DFT results

PET-OMAD-S (machine-learned potential) run on Hf2CSi in R-3m, +1.12% shear strain between [11-20] and [0001] finished: total energy per atom referenced to zero strain = 0.481 meV/atom, τ_shear = 0.913 GPa
DFT (PBE) run on PtAg3 in Pm-3m, +2.25% biaxial strain in the (001) plane finished: V/N = 17.3 A^3/atom
PET-OMAD-S (machine-learned potential) run on In2Ga2PSb3 in P3m1 finished: lowest optical phonon frequency at Γ (imaginary shown as negative) = 32.33 cm^-1
DFT (r2SCAN) run on vacancy-ordered double perovskite Cs2SnCl6, -1.5% biaxial strain in the (001) plane finished: total energy per atom referenced to zero strain = 1.265 meV/atom, avg. in-plane stress (+ = tension) = -0.327 GPa
DFT (r2SCAN) run on LiInOTe in Pmm2 (remark: doubtful: it relaxed to a cell whose proportions differ from the given one's by over 8%; without LO-TO splitting) finished: ω_max(Γ) = 439 cm^-1
DFT (PBEsol) run on BaLaCo2O6 in P4/mmm, spins alternating (001) planes finished: V/N = 11.3 A^3/atom
GW (G0W0@LDA) run on wurtzite BeO in P6_3mc, -1.6% uniaxial strain along [0001] finished: theoretical bandgap energy = 10.75 eV [experiment: unstrained BeO (wurtzite, P63mc): band gap 10.6 eV]
GLLB-SC run on alpha-NaAlO2 in R-3m (remark: doubtful) finished: harmonic mean of the directional hole effective masses = 1.339 mₑ
DFT-LDA run on AlNbO4 in P-4m2 finished: unit-cell parameter a = 3.357 Å, unit cell dimension c = 5.056 Å, volumetric mass density = 5.360 g/cc, mean NN distance = 1.892 Å
rev-vdW-DF2 run on Hg2SO4 in P2/c, -2% biaxial strain in the (001) plane finished: theoretical smallest direct gap = 2.658 eV
PET-OMat-S (machine-learned potential) run on CuPt-ordered InAs0.5Sb0.5 in R3m, -1.6% biaxial strain in the (11-20) plane finished: total energy per atom referenced to zero strain = 4.429 meV/atom, avg. in-plane stress (+ = tension) = -1.350 GPa
rev-vdW-DF2 run on WHfTe4 in P3m1, at 4 GPa finished: unit-cell parameter a = 3.658 Å, unit cell dimension c = 13.14 Å, volumetric mass density = 9.515 g/cc, mean NN distance = 2.786 Å, minimum first-shell coordination distance d_min of Te = 2.749 Å, d_max from Te to its first coordination shell = 2.830 Å
DFT (PBEsol) run on NbMoS4, sheet finished: workfunction = 6.07 eV
DFT (r2SCAN) run on Ni3TeO6 in R3, -1% biaxial strain in the (0001) plane finished: V/N = 10.2 A^3/atom [experiment: unstrained Ni3TeO6 (R3): volume 10.37 Å³/atom (292 K, diffraction)]
MACE-MPA-0 (machine-learned potential) run on SnSrZr2O6 in Amm2 (remark: without LO-TO splitting) finished: ω_max(Γ) = 726 cm^-1
HSE06@PBE run on SrPb2Zr2Nb2O12 in R-3m finished: theoretical smallest direct gap = 4.122 eV
MACE-MPA-0 (machine-learned potential) run on L12 ZrAl3 in Pm-3m finished: compression modulus = 106 GPa
r2SCAN+rVV10 run on VSeTe, sheet, +3% uniaxial strain along a shortest lattice vector finished: maximum local spin moment = 1.265 μB, total energy per atom referenced to zero strain = 6.201 meV/atom, uniaxial stress as force per unit width (positive for tension) = 1.858 N/m
PET-OMAD-S (machine-learned potential) run on bcc Ca finished: Hill shear modulus = 7.58 GPa, isotropic Young's modulus in the Voigt–Reuss–Hill (VRH) scheme = 19.87 GPa, elastic constant C11 = 20.31 GPa, elastic constant C12 = 16.03 GPa, elastic constant C44 = 16.39 GPa, VRH Poisson's ratio = 0.310 [experiment: Ca (Fm-3m): Poisson's ratio 0.31 (348 K); Ca (fcc, Fm-3m): shear modulus 7.5 GPa, Young's modulus 20 GPa]
PBE+D3(BJ) run on LiC in Immm, +4.5% biaxial strain in the (001) plane, other dimensions held finished: total energy per atom referenced to zero strain = 18.43 meV/atom, avg. in-plane stress (+ = tension) = 5.278 GPa
MACE-MPA-0 (machine-learned potential) run on MoAg in R-3m finished: compression modulus = 149 GPa
MEAM (force field) run on α-Co in P6_3/mmc, at 15 GPa finished: lowest optical phonon frequency at Γ (imaginary shown as negative) = 168.1 cm^-1
DFT (PBE) run on Mo3ReS8, two-dimensional (2D) nanosheet finished: unit-cell parameter a = 3.195 Å, unit-cell edge length b = 11.15 Å, mean NN distance = 2.397 Å, thickness between the outermost atoms = 3.126 Å, minimum first-shell coordination distance d_min of S = 2.373 Å, d_max from S to its first coordination shell = 2.455 Å
DFT (PBE) run on NbWS4 in Cm, on the lattice of NbWSe4 finished: near-Fermi-level density of states (DOS, window half-width ≈ 0.2 eV) = 0.398 states/eV per atom